Computed values

## cubic CrIr7 [Fm-3m]
DFT (PBEsol) results
mean atomic volume: 13.8 Å³/atom

## C2H5N11O2 [P-1], at 1.5 GPa
PET-OMat-S+D3(BJ) (machine-learned potential) results
remark: doubtful: it relaxed to a cell whose proportions differ from the given one's by over 8%
mean atomic volume: 9.7 Å³/atom
measured: C2H5N11O2 (P-1) at ambient pressure: volume 10.44 Å³/atom (153 K, diffraction)

## AuAl3In2Se8 [P-4]
DFT (PBEsol) results
mean atomic volume: 25.4 Å³/atom

## hexagonal Zr6PdSe2 [P-62m], at a pressure of 5 GPa
r2SCAN+SOC results
mean atomic volume: 19.4 Å³/atom

## orthorhombic MgHg2Zn3Te6 [Pmm2], at a pressure of 2 GPa
DFT (r2SCAN) results
mean atomic volume: 30.3 Å³/atom

## magnesium aluminum oxide spinel, ε_biax = -0.5% in the (110) plane
rigid-ion Morse (force field) results
mean atomic volume: 9.3 Å³/atom
measured: unstrained MgAl2O4 (Fd-3m): volume 9.87 Å³/atom (diffraction)

## Zr2TiPd2Ni2As4 [Pm], -1.5% biaxial strain in the (001) plane
DFT (PBEsol) results
mean atomic volume: 15.9 Å³/atom

## CaCrS2 [P4/nmm]
PET-OMat-S (machine-learned potential) results
mean atomic volume: 21.6 Å³/atom

## hexagonal Ni2SnSb [P-6m2], ε_biax = +0.75% in the (11-20) plane
LAK results
mean atomic volume: 18.1 Å³/atom

## orthorhombic InTaO4 (indium orthotantalate) [Cmcm], ε_biax = -2.4% in the (001) plane
TPSS results
mean atomic volume: 14.9 Å³/atom
measured: unstrained InTaO4 (P2/c): volume 11.98 Å³/atom (diffraction)

## SrCaNi4F12 [C2/m]
hybrid DFT (HSE06) results
mean atomic volume: 13.5 Å³/atom

## rhombohedral PtCoO2 [R-3m]
AM05 results
mean atomic volume: 10.1 Å³/atom